Computed values

In₄Al₂B₂Sb₃As₅ in Amm2 by MACE-MPA-0 (machine-learned potential) => volume 25.8 Å³ per atom
CoCu2 in P-3m1 by PET-OMat-S (machine-learned potential) => volume 11.5 Å³ per atom
CsTlAgTiF₆ in F4̄3m by GGA-PBE (remark: doubtful) => volume 18.3 Å³ per atom
bcc Tl by MACE-MPA-0 (machine-learned potential) => volume 31.7 Å³ per atom [observed: volume 29.25 Å³/atom (diffraction)]
In₃As₂Sb in P3m1 by GGA-PBEsol => volume 30.3 Å³ per atom
Fe in Fm3̄m by vdW-DF-cx (remark: doubtful) => volume 10.0 Å³ per atom [observed: volume 11.58 Å³/atom (diffraction)]
antiperovskite Ca₃SnO in Pm3̄m by TPSS => volume 22.6 Å³ per atom [observed: volume 22.59 Å³/atom (diffraction)]
Hf₂TiSiO₈ in I4̄m2 by MACE-MPA-0 (machine-learned potential) => volume 11.7 Å³ per atom
Mg₄S₃Te in Pm by PBE+D3 => volume 25.2 Å³ per atom
InGaAl₂O₆ in P1 by GGA-PBEsol (remark: doubtful: it relaxed to a cell whose proportions differ from the given one's by over 8%) => volume 10.7 Å³ per atom
SnGeO₄ in P2/c by MACE-MPA-0 (machine-learned potential) => volume 10.9 Å³ per atom
HgCdTe₂ in P4̄m2 by GGA-PBE => volume 35.8 Å³ per atom
Sr₂HfTiO₆ in I4/m by LDA+U => volume 12.4 Å³ per atom
WMo₂ in Cmmm by GGA-PBEsol => volume 15.4 Å³ per atom
B₂AsSb in P3m1 by SevenNet-l3i5 (machine-learned potential) => volume 15.8 Å³ per atom
VMoCo₃Ni in C2 by GGA-PBE => volume 11.8 Å³ per atom
InGaNAs in P3m1 by GGA-PBEsol => volume 18.8 Å³ per atom
CSi₂ in P3m1 by GGA-PBEsol => volume 12.6 Å³ per atom
Tl3Ga3Se5Te in Cm by PBE+D3(BJ) => volume 28.4 Å³ per atom
α-Al by GGA-PBE => volume 16.6 Å³ per atom [observed: volume 16.60 Å³/atom (diffraction)]
GeSb2Se4 in R3m by LDA => volume 24.4 Å³ per atom
NiAl in R3̄m by EAM (force field) => volume 12.2 Å³ per atom [observed: NiAl (Pm-3m): volume 11.96 Å³/atom (diffraction)]
K₃AuGe₄ in Pmmn by PET-MAD-S 1.6 (machine-learned potential) => volume 30.4 Å³ per atom [observed: volume 30.13 Å³/atom (diffraction)]
NbCo₃ in P6₃/mmc by MACE-MPA-0 (machine-learned potential) => volume 12.2 Å³ per atom
Sn₃SeTe₂ in P3̄m1 by SevenNet-0 (machine-learned potential) => volume 31.1 Å³ per atom
SnPb₃S₄ in Pm3̄m by GGA-PBEsol => volume 25.2 Å³ per atom
ε-Cu₃Sn in Pmmn by PET-OMAD-S (machine-learned potential) => volume 13.8 Å³ per atom [observed: volume 14.05 Å³/atom (diffraction)]
Mo₄FeCoB₄ in P4/m by SevenNet-l3i5 (machine-learned potential) => volume 10.5 Å³ per atom
TiTaGe2 in Amm2 by PET-OMat-S (machine-learned potential) (remark: doubtful) => volume 16.7 Å³ per atom
In₃BN₄ in P4̄3m by PET-OMAD-S (machine-learned potential) => volume 12.4 Å³ per atom
shandite-type Co₃Sn₂S₂ by GGA-PBEsol => volume 15.0 Å³ per atom [observed: volume 15.54 Å³/atom (diffraction)]
Na in R3̄m by GGA-PBEsol => volume 36.3 Å³ per atom [observed: Na (Im-3m): volume 37.71 Å³/atom (5 K, diffraction)]